Calculations on AgCuPdSn in #25 (on the lattice of AgCuNiSn) with DFT (PBEsol) yield an average nearest-neighbour interatomic distance of 2.658 Å and a ⟨d_NN⟩ (Pd site, 12-fold coordination) of 2.763 Å. Calculations on Ti2HfCN2 in #107 (-2.4% biaxial strain in the (001) plane) with DFT (PBEsol) yield a lattice strain perpendicular to the (001) planes of 1.120 %. With DFT (r2SCAN), we obtain for Ba2AlVO6 in Pmm2 (on the lattice of Ba2FeVO6) a calculated bandgap energy of 0.58 eV. With DFT (PBEsol), we obtain for ordered Sn0.5Si0.5O2 in #113 an average volume per atom of 9.9 Å3/atom. Calculations on ordered SnS0.5Se1.5 in #156 (at 6 GPa) with PBE+D3(BJ) yield a unit-cell parameter a of 3.719 Å, a unit cell dimension c of 10.96 Å, a calculated density of 6.405 g/cm³, an average nearest-neighbour interatomic distance of 2.644 Å, a shortest Sn–X distance (X in the first shell) of 2.585 Å and a distance from tin to the furthest atom in its first coordination sphere of 2.679 Å. With DFT (r2SCAN), we obtain for MgAg in #63 a mean density of states in a window of roughly ±0.2 eV centred on E_F of 0.287 states/eV per atom and a mean Fermi velocity ⟨v_F⟩ of 12.20 10⁵ m/s. Calculations on Sc6GaN7 in #71 with SevenNet-0+D3(BJ) (machine-learned potential) yield a bulk modulus B of 214 GPa. With vdW-DF-C09, we obtain for K2WAgBr6 in #225 (at 2 GPa) a calculated bandgap energy of 0.00 eV. With DFT (PBE), we obtain for ordered CoGa0.5Al0.5 in #123 a unit-cell parameter a of 2.869 Å, a unit cell dimension c of 5.718 Å, a calculated density of 7.569 g/cm³, an average nearest-neighbour interatomic distance of 2.481 Å, a shortest Co–X distance (X in the first shell) of 2.479 Å and a distance from cobalt to the furthest atom in its first coordination sphere of 2.484 Å. With DFT (r2SCAN), we obtain for Pt in Fm-3m a bulk modulus B of 273 GPa. Experimentally, it has a bulk modulus of 278.3 GPa (300 K). With DFT (PBEsol), we obtain for NaAgGa8 in #12 a ΔH_f of -0.04 eV atom⁻¹. Calculations on Sc3Ga2N5 in I4/mmm with optB86b-vdW yield a ΔH_f of -1.36 eV atom⁻¹. Calculations on ordered Ga0.5In0.5N in #166 with DFT-LDA yield a calculated bandgap energy of 0.37 eV. Experimentally, Ga0.5In0.5N (alloy, wurtzite, P63mc) has a band gap of 1.75 eV (film, 295 K, optical absorption). Calculations on platinum monogermanide (PtGe) in #198 with DFT (PBE) yield a calculated density of 13.22 g/cm³, an average nearest-neighbour interatomic distance of 2.595 Å, a unit-cell parameter a of 5.124 Å and a ⟨d_NN⟩ (Pt site, 13-fold coordination) of 2.994 Å. With MACE-MPA-0 (machine-learned potential), we obtain for Ba4Zr3PbO12 in #229 a ΔH_f of -2.99 eV atom⁻¹. With rev-vdW-DF2, we obtain for HfPtSe4 in P2/m (+3% biaxial strain in the (100) plane) a total energy per atom referenced to zero strain of 14.75 meV/atom and a mean in-plane stress σ_∥ (positive = tensile) of 3.241 GPa.